DFT results

[PBEsol] ordered In0.75Ga0.25As (space group P-4m2) (remark: without LO-TO splitting): highest optical phonon frequency at Γ = 240 1/cm
[PBEsol] CsCl-type TlY (remark: without LO-TO splitting): highest optical phonon frequency at Γ = 104 1/cm
[PBEsol] nickeline (nickel monoarsenide) (space group P63/mmc) (remark: without LO-TO splitting): highest optical phonon frequency at Γ = 297 1/cm
[PBEsol] B2 ruthenium monosilicide (remark: without LO-TO splitting): highest optical phonon frequency at Γ = 237 1/cm
[PBE] 2H-carborundum (space group P63mc), (0001) in-plane biaxial strain of +3% (remark: without LO-TO splitting): highest optical phonon frequency at Γ = 793 1/cm; vs experimental value: unstrained SiC (3-layer polytype, F-43m): highest zone-centre phonon = 795 cm⁻¹ (Raman)
[PBEsol] Pt2AgTi (space group P-6m2) (remark: without LO-TO splitting): highest optical phonon frequency at Γ = 303 1/cm
[PBEsol] zinc monoxide (remark: without LO-TO splitting): highest optical phonon frequency at Γ = 535 1/cm; vs experimental value: highest zone-centre phonon = 551.7 cm⁻¹ (single crystal, 10 K, inelastic neutron scattering)
[PBE] half-Heusler NiHfSi (remark: without LO-TO splitting): highest optical phonon frequency at Γ = 294 1/cm
[MS2] PtRb2C2 (space group P-3m1) (remark: without LO-TO splitting): highest optical phonon frequency at Γ = 1829 1/cm; vs experimental value: highest zone-centre phonon = 1833 cm⁻¹ (powder, Raman)
[PET-OMAD-S (machine-learned potential)] niobium monophosphide (space group I41md), at p = 12 GPa (remark: without LO-TO splitting): highest optical phonon frequency at Γ = 422 1/cm; vs experimental value: NbP (I41md) at ambient pressure: highest zone-centre phonon = 391 cm⁻¹ (single crystal, Raman at room temperature)
[LDA] PbCdSe2 (space group P-4m2) (remark: without LO-TO splitting): highest optical phonon frequency at Γ = 170 1/cm
[PBEsol] titanium monosulphide (space group P-6m2) (remark: without LO-TO splitting): highest optical phonon frequency at Γ = 388 1/cm
[PET-OMAD-S (machine-learned potential)] InGaAsP3 (space group P3m1) (remark: without LO-TO splitting): highest optical phonon frequency at Γ = 349 1/cm
[PBEsol] ordered Sc0.5In0.5N (space group R-3m) (remark: without LO-TO splitting): highest optical phonon frequency at Γ = 609 1/cm
[LDA] rock-salt rubidium hydride (space group Fm-3m) (remark: without LO-TO splitting): highest optical phonon frequency at Γ = 484 1/cm
[PBEsol] InRbTe2 (space group I4/mcm) (remark: without LO-TO splitting): highest optical phonon frequency at Γ = 183 1/cm
[r2SCAN] Ru2RhTa (space group P4/mmm) (remark: without LO-TO splitting): highest optical phonon frequency at Γ = 216 1/cm
[PET-OMat-S (machine-learned potential)] Al2InNAs2 (space group I-4m2) (remark: without LO-TO splitting): highest optical phonon frequency at Γ = 434 1/cm
[PET-OMAD-S (machine-learned potential)] Mo2TiNb (space group Cmmm) (remark: without LO-TO splitting): highest optical phonon frequency at Γ = 238 1/cm
[PBEsol] IrCu (space group Pmmn) (remark: without LO-TO splitting): highest optical phonon frequency at Γ = 228 1/cm
[PET-MAD-S 1.6 (machine-learned potential)] B2 RuZr (remark: without LO-TO splitting): highest optical phonon frequency at Γ = 168 1/cm
[PBEsol] Zn2HgSeTe2 (space group I-4m2) (remark: without LO-TO splitting): highest optical phonon frequency at Γ = 191 1/cm
[PBEsol] GaYN2 (space group P-4m2), at p = 5 GPa (remark: without LO-TO splitting): highest optical phonon frequency at Γ = 625 1/cm
[r2SCAN] Pt5Li (space group P6/mmm) (remark: without LO-TO splitting): highest optical phonon frequency at Γ = 247 1/cm